Calculated properties

When Ta3CB2 (Amm2) (on the lattice of Ta3CN2) is calculated with r2SCAN+rVV10, the density of electronic states g(E) within roughly 0.4 eV on either side of the Fermi level is 0.420 states/eV per atom.

We ran DFT-LDA on YScB₂O₆ (R3̄) and found that its calculated smallest valence-to-conduction band gap at the same k-point is 4.577 eV.

We ran GGA-PBEsol on B₂Te₅ (I4/m) and found that its unit-cell parameter a is 7.646 Å, its unit-cell edge length c is 6.087 Å, its ρ_calc is 6.155 g/cm^3 and its average distance from each atom to its closest neighbor is 2.382 Å.

When W2MoO9 (P4/mmm) is calculated with DFT-LDA, the average volume per atom is 13.5 Å³ per atom.

We ran GGA-PBEsol on yuanjiangite (AuSn) and found that its B0 is 91 GPa.

When Cs₂ScAgCl₆ (P4/mmm) is calculated with PET-OMat-S (machine-learned potential), the ΔEf is -1.95 eV per atom.

We ran EDIP (force field) on 21R-SiC ((112̄0)-plane biaxial strain: +1%) and found that its elastic strain energy is 3.152 meV/atom and its ⟨σ∥⟩ (tension positive) is 4.815 GPa.

We ran GGA-PBEsol on Ge₂ZrTiO₆ (P4/mmm) and found that its average volume per atom is 12.6 Å³ per atom.

When YAlN₂ (P3m1) ((0001)-plane biaxial strain: -1.6%) is calculated with GGA-PBEsol (remark: doubtful), the hole effective mass (harmonic mean over directions) is 1.353 m_0.

We ran MACE-MPA-0 (machine-learned potential) on LaPbAlNbO₆ (P4₂/mmc) and found that its ΔEf is -2.67 eV per atom.

When BiAsO₄ (I4₁/a) ((001)-plane biaxial strain: +1%) is calculated with GGA-PBE, the average volume per atom is 13.3 Å³ per atom. When unstrained BiAsO4 (I41/a) is measured, the volume is 12.58 Å³/atom (diffraction).

We ran PBE+U on Hg₂Cr₂OF₆ (I4₁/amd) and found that its unit-cell parameter a is 7.779 Å and its unit-cell edge length c is 10.61 Å.

When Nb₅P₆ (P6₃/mcm) is calculated with LAK, the density of electronic states g(E) within roughly 0.4 eV on either side of the Fermi level is 0.413 states/eV per atom.

When Sn₂GeSi (Pm) is calculated with GGA-PBEsol, the ΔEf is 0.10 eV per atom.

We ran WC on In4GaP5 (R3m) (remark: doubtful: it includes the strain energy of another functional's geometry) and found that its ΔEf is -0.21 eV per atom.

We ran GW (G0W0@PBE) on GeSi₃ (R3m) and found that its calculated smallest valence-to-conduction band gap at the same k-point is 1.764 eV.

We ran GGA-PBEsol on 2H-ZnS (ε_[112̄0] = -2.4%, uniaxial) and found that its average transverse strain is 0.702 %.

We ran AM05 on cubic SrTiO3 (Pm-3m) (remark: without LO-TO splitting) and found that its maximum zone-center phonon frequency (no LO-TO splitting) is 529 cm-1. As measured, it has a highest zone-centre phonon of 546.1 cm⁻¹ (cubic perovskite, single crystal, 300 K, FTIR reflectivity).

We ran PET-OMAD-S (machine-learned potential) on a two-dimensional (2D) nanosheet of CuSnO₂ (biaxial strain ε∥ = +1.5%) (remark: without LO-TO splitting) and found that its maximum zone-center phonon frequency (no LO-TO splitting) is 515 cm-1.

We ran PBE+D3(BJ) on Na₄SrSe₂F₂ (P4/mmm) and found that its ρ_calc is 2.575 g/cm^3, its average distance from each atom to its closest neighbor is 2.514 Å, its unit-cell parameter a is 4.354 Å, its unit-cell edge length c is 12.77 Å and its average distance from the Se site to its first coordination shell is 2.891 Å.

When AlB₇N₈ (Pmm2) (external pressure of 3 GPa) is calculated with PBE+D3(BJ), the distance from boron to the furthest atom in its first coordination sphere is 1.506 Å and the change in cell volume is -7.315 %.

When Pb₂HfZrO₆ (P4/mmm) (using the Pb₂HfTiO₆ cell parameters) is calculated with HSE06 hybrid DFT, the calculated band gap is 3.39 eV.

When Cd₂SeS (P4̄m2) ((001)-plane biaxial strain: +0.75%) is calculated with GGA-PBEsol, the elastic strain energy is 0.351 meV/atom and the ⟨σ∥⟩ (tension positive) is 0.346 GPa.

When GeC (P6₃/mmc) is calculated with WC, the average volume per atom is 10.5 Å³ per atom.